{"compound": "SrSi2", "space_group": "I4/mmm, #139", "expt.": "SrSi2 (I41/amd): formation enthalpy = -0.4177 eV/atom (298 K, Knudsen effusion mass spectrometry and weight loss)", "method": "optB88-vdW", "E_f [eV atom⁻¹]": -0.06}
{"compound": "NaTi4Ni3O12", "space_group": "Im-3, #204", "method": "PBE+U", "E_f [eV atom⁻¹]": -2.57}
{"compound": "AgAl3", "space_group": "C2/m", "system": "started as P-1", "method": "WC", "E_f [eV atom⁻¹]": -0.03}
{"compound": "Sn7Si5", "space_group": "Cm, #8", "method": "r2SCAN", "E_f [eV atom⁻¹]": 0.14}
{"compound": "La2Au4HgGe", "space_group": "R-3m, #166", "method": "PBEsol", "E_f [eV atom⁻¹]": -0.59}
{"compound": "hexagonal GeO2", "expt.": "formation enthalpy = -550 kJ/mol, or -1.9 eV/atom (298 K, thermochemical tables)", "method": "PBE", "E_f [eV atom⁻¹]": -1.43}
{"compound": "Sn6SSe2Te3", "space_group": "C2/m", "method": "rSCAN", "remark": "doubtful: it includes the strain energy of another functional's geometry", "E_f [eV atom⁻¹]": -0.32}
{"compound": "Li2Mn3B2", "space_group": "Pbam, #55", "method": "PBE", "E_f [eV atom⁻¹]": -0.09}
{"compound": "MoCrC2", "space_group": "P63/mmc", "method": "PET-OMat-S (machine-learned potential)", "E_f [eV atom⁻¹]": -0.02}
{"compound": "Ge7C", "space_group": "P3m1, #156", "method": "PBEsol", "E_f [eV atom⁻¹]": 0.34}
{"compound": "SnGeSSe3", "space_group": "Pm, #6", "method": "PET-MAD-S 1.6+D3(BJ) (machine-learned potential)", "E_f [eV atom⁻¹]": -0.32}
{"compound": "hexagonal Ta5Si3", "space_group": "P6_3/mcm, #193", "expt.": "Ta5Si3 (I4/mcm): formation enthalpy = -335 kJ/mol (298 K)", "method": "r2SCAN", "remark": "doubtful: it includes the strain energy of another functional's geometry", "E_f [eV atom⁻¹]": -0.54}